Computed values

When V<sub>2</sub>SiO<sub>6</sub> in C2, monoclinic is calculated with r²SCAN+U, the maximum local moment m<sub>max</sub> is 1.47 Bohr magnetons, the μ_0M_s is 0.00 T and the energetic preference for ferromagnetism over the lowest-lying alternative ordering is -1 meV per magnetic atom.
When niobium technetium oxide (Nb<sub>3</sub>TcO<sub>10</sub>) in C2/m, monoclinic is calculated with r2SCAN meta-GGA, the maximum local moment m<sub>max</sub> is 1.12 Bohr magnetons, the μ_0M_s is 0.00 T and the energetic preference for ferromagnetism over the lowest-lying alternative ordering is -196.4 meV per magnetic atom.
When SnCoMgS3 in Pnma is calculated with r2SCAN meta-GGA, the maximum local moment m<sub>max</sub> is 2.33 Bohr magnetons, the μ_0M_s is 0.00 T and the energetic preference for ferromagnetism over the lowest-lying alternative ordering is -59.5 meV per magnetic atom.
We ran r2SCAN meta-GGA on LaNiMn2N3 in P6322 and found that its maximum local moment m<sub>max</sub> is 2.89 Bohr magnetons, its μ_0M_s is 0.00 T, its abs(P(E<sub>F</sub>)) is 0.00 % and its energetic preference for ferromagnetism over the lowest-lying alternative ordering is -179 meV per magnetic atom.
We ran r²SCAN+U on Sr<sub>2</sub>Ti<sub>2</sub>AsF<sub>5</sub> in P2/c, monoclinic and found that its maximum local moment m<sub>max</sub> is 1.44 Bohr magnetons, its μ_0M_s is 0.00 T, its abs(P(E<sub>F</sub>)) is 13 % and its energetic preference for ferromagnetism over the lowest-lying alternative ordering is -5 meV per magnetic atom.
We ran r2SCAN meta-GGA on SrMnGe in P4/mmm and found that its maximum local moment m<sub>max</sub> is 3.89 Bohr magnetons, its μ_0M_s is 0.00 T, its abs(P(E<sub>F</sub>)) is 0.00 % and its energetic preference for ferromagnetism over the lowest-lying alternative ordering is -199.9 meV per magnetic atom. As measured, SrMnGe (P4/nmm) has an ordered moment of 3.29 μB (powder, for Mn, neutron diffraction).
We ran r2SCAN meta-GGA on nickel iron titanium oxide (Ni<sub>7</sub>Fe<sub>10</sub>TiO<sub>24</sub>) in C2/m, monoclinic and found that its maximum local moment m<sub>max</sub> is 3.77 Bohr magnetons, its μ_0M_s is 0.00 T and its energetic preference for ferromagnetism over the lowest-lying alternative ordering is -229 meV per magnetic atom.
When manganese vanadium oxide (MnVO<sub>2</sub>) in R-3m, rhombohedral is calculated with r2SCAN meta-GGA, the maximum local moment m<sub>max</sub> is 4.07 Bohr magnetons, the μ_0M_s is 0.00 T and the energetic preference for ferromagnetism over the lowest-lying alternative ordering is -238 meV per magnetic atom.
When indium tungsten oxide (In<sub>2</sub>WO<sub>7</sub>) in P-1, triclinic is calculated with r²SCAN+rVV10, the maximum local moment m<sub>max</sub> is 0.57 Bohr magnetons, the μ_0M_s is 0.00 T and the energetic preference for ferromagnetism over the lowest-lying alternative ordering is -18 meV per magnetic atom.
When Fe<sub>4</sub>GeO<sub>8</sub> in P6<sub>3</sub>mc, hexagonal is calculated with r2SCAN meta-GGA, the maximum local moment m<sub>max</sub> is 3.77 Bohr magnetons, the μ_0M_s is 0.00 T and the energetic preference for ferromagnetism over the lowest-lying alternative ordering is -245 meV per magnetic atom.
When copper magnesium oxide (CuMg<sub>4</sub>O<sub>5</sub>) in C2/m, monoclinic is calculated with r²SCAN+U, the maximum local moment m<sub>max</sub> is 0.67 Bohr magnetons, the μ_0M_s is 0.00 T and the energetic preference for ferromagnetism over the lowest-lying alternative ordering is -34.3 meV per magnetic atom.
When SrCrCoPdP<sub>3</sub> in Cmcm, orthorhombic is calculated with r2SCAN meta-GGA, the maximum local moment m<sub>max</sub> is 1.74 Bohr magnetons, the μ_0M_s is 0.00 T and the abs(P(E<sub>F</sub>)) is 0.00 %.
When nickel iron oxide (Ni<sub>4</sub>Fe<sub>2</sub>O<sub>11</sub>) in R3m, rhombohedral is calculated with r²SCAN+U, the maximum local moment m<sub>max</sub> is 3.85 Bohr magnetons, the μ_0M_s is 0.00 T and the energetic preference for ferromagnetism over the lowest-lying alternative ordering is -106 meV per magnetic atom.
When iron nickel phosphide (Fe<sub>3</sub>NiP<sub>2</sub>) in Pmc2<sub>1</sub>, orthorhombic is calculated with r2SCAN meta-GGA, the maximum local moment m<sub>max</sub> is 2.16 Bohr magnetons, the μ_0M_s is 0.77 T, the abs(P(E<sub>F</sub>)) is 43 % and the energetic preference for ferromagnetism over the lowest-lying alternative ordering is 5 meV per magnetic atom.
We ran r2SCAN meta-GGA on intermetallic Mn<sub>3</sub>FeIr<sub>2</sub> in Amm2, orthorhombic and found that its maximum local moment m<sub>max</sub> is 3.67 Bohr magnetons, its μ_0M_s is 0.00 T, its abs(P(E<sub>F</sub>)) is 0.00 % and its energetic preference for ferromagnetism over the lowest-lying alternative ordering is -323 meV per magnetic atom.
We ran r²SCAN+U on lanthanum nickel oxide (La<sub>2</sub>NiO<sub>5</sub>) in P2<sub>1</sub>, monoclinic (remark: the magnetic order is undecided) and found that its maximum local moment m<sub>max</sub> is 1.26 Bohr magnetons, its μ_0M_s is 0.00 T, its abs(P(E<sub>F</sub>)) is 0.00 % and its energetic preference for ferromagnetism over the lowest-lying alternative ordering is -3 meV per magnetic atom.
We ran r2SCAN meta-GGA on lithium titanium oxide (LiTiO<sub>2</sub>) in I4<sub>1</sub>/amd, tetragonal and found that its maximum local moment m<sub>max</sub> is 0.29 Bohr magnetons, its μ_0M_s is 0.00 T, its abs(P(E<sub>F</sub>)) is 0.00 % and its energetic preference for ferromagnetism over the lowest-lying alternative ordering is -5 meV per magnetic atom.
We ran r²SCAN+U on aluminum titanium rhenium oxide (AlTiReO<sub>6</sub>) in Cmmm, orthorhombic and found that its maximum local moment m<sub>max</sub> is 0.40 Bohr magnetons, its μ_0M_s is 0.00 T, its abs(P(E<sub>F</sub>)) is 0.00 % and its energetic preference for ferromagnetism over the lowest-lying alternative ordering is -17 meV per magnetic atom.
We ran r2SCAN meta-GGA on Cu<sub>2</sub>RhO<sub>2</sub>F in P-1, triclinic (remark: the magnetic order is undecided) and found that its maximum local moment m<sub>max</sub> is 0.60 Bohr magnetons, its μ_0M_s is 0.04 T, its abs(P(E<sub>F</sub>)) is 81 % and its energetic preference for ferromagnetism over the lowest-lying alternative ordering is 0.0 meV per magnetic atom.
We ran r²SCAN+rVV10 on BiAl3Te6 in C2 and found that its maximum local moment m<sub>max</sub> is 0.20 Bohr magnetons and its μ_0M_s is 0.00 T.
When manganese vanadium telluride (Mn<sub>2</sub>VTe<sub>5</sub>) in P1, triclinic is calculated with r²SCAN+rVV10, the maximum local moment m<sub>max</sub> is 3.95 Bohr magnetons, the μ_0M_s is 0.52 T, the abs(P(E<sub>F</sub>)) is 86 % and the energetic preference for ferromagnetism over the lowest-lying alternative ordering is 20 meV per magnetic atom.
When intermetallic MnCoIr<sub>2</sub> in P6<sub>3</sub>/mmc, hexagonal is calculated with r2SCAN meta-GGA, the maximum local moment m<sub>max</sub> is 3.64 Bohr magnetons, the μ_0M_s is 0.00 T, the abs(P(E<sub>F</sub>)) is 0.00 % and the energetic preference for ferromagnetism over the lowest-lying alternative ordering is -165 meV per magnetic atom.
We ran r²SCAN+rVV10 on HfTiMnNiSi<sub>2</sub> in P2<sub>1</sub>/m, monoclinic and found that its maximum local moment m<sub>max</sub> is 2.88 Bohr magnetons, its μ_0M_s is 0.00 T, its abs(P(E<sub>F</sub>)) is 0.00 % and its energetic preference for ferromagnetism over the lowest-lying alternative ordering is -39 meV per magnetic atom.
When strontium copper oxide (SrCu<sub>3</sub>O<sub>4</sub>) in Cmmm, orthorhombic is calculated with r²SCAN+U, the maximum local moment m<sub>max</sub> is 0.63 Bohr magnetons and the μ_0M_s is 0.00 T.
We ran r²SCAN+rVV10 on vanadium chromium cobalt arsenide (VCr<sub>2</sub>CoAs<sub>3</sub>) in C2/m, monoclinic and found that its maximum local moment m<sub>max</sub> is 3.22 Bohr magnetons, its μ_0M_s is 0.44 T, its abs(P(E<sub>F</sub>)) is 80 % and its energetic preference for ferromagnetism over the lowest-lying alternative ordering is -20.5 meV per magnetic atom.
We ran SCAN on intermetallic LaMnGa<sub>3</sub> in Pm-3m, cubic and found that its maximum local moment m<sub>max</sub> is 2.15 Bohr magnetons, its μ_0M_s is 0.00 T, its abs(P(E<sub>F</sub>)) is 0.00 % and its energetic preference for ferromagnetism over the lowest-lying alternative ordering is -246 meV per magnetic atom.
We ran r²SCAN+U+rVV10 on triclinic perovskite BiNiO<sub>3</sub> and found that its maximum local moment m<sub>max</sub> is 1.66 Bohr magnetons, its μ_0M_s is 0.00 T and its energetic preference for ferromagnetism over the lowest-lying alternative ordering is -62.5 meV per magnetic atom. Measurements on it find an ordered moment of 1.76 μB (for Ni, 5 K, neutron powder diffraction).
When palladium gallium oxide (PdGa<sub>2</sub>O<sub>3</sub>) in R-3m, rhombohedral is calculated with r2SCAN meta-GGA (remark: the magnetic order is undecided), the maximum local moment m<sub>max</sub> is 0.60 Bohr magnetons, the μ_0M_s is 0.11 T, the abs(P(E<sub>F</sub>)) is 74 % and the energetic preference for ferromagnetism over the lowest-lying alternative ordering is 0.0 meV per magnetic atom.
We ran r²SCAN+U on copper cobalt indium oxide (CuCoInO<sub>4</sub>) in R3m, rhombohedral and found that its maximum local moment m<sub>max</sub> is 2.51 Bohr magnetons, its μ_0M_s is 0.04 T, its abs(P(E<sub>F</sub>)) is 50 % and its energetic preference for ferromagnetism over the lowest-lying alternative ordering is -37.6 meV per magnetic atom.
When cobalt nickel boride (Co<sub>2</sub>NiB<sub>2</sub>) in Cmmm, orthorhombic is calculated with r2SCAN meta-GGA, the maximum local moment m<sub>max</sub> is 0.88 Bohr magnetons, the μ_0M_s is 0.51 T, the abs(P(E<sub>F</sub>)) is 13 % and the energetic preference for ferromagnetism over the lowest-lying alternative ordering is 13 meV per magnetic atom.
When ThMn2GaSi in I4mm is calculated with r2SCAN meta-GGA, the maximum local moment m<sub>max</sub> is 3.56 Bohr magnetons, the μ_0M_s is 0.00 T, the abs(P(E<sub>F</sub>)) is 0.00 % and the energetic preference for ferromagnetism over the lowest-lying alternative ordering is -85.7 meV per magnetic atom.
When Mn(SO4)F in C2/c is calculated with r²SCAN+U, the maximum local moment m<sub>max</sub> is 3.37 Bohr magnetons, the μ_0M_s is 0.56 T and the energetic preference for ferromagnetism over the lowest-lying alternative ordering is 1.9 meV per magnetic atom.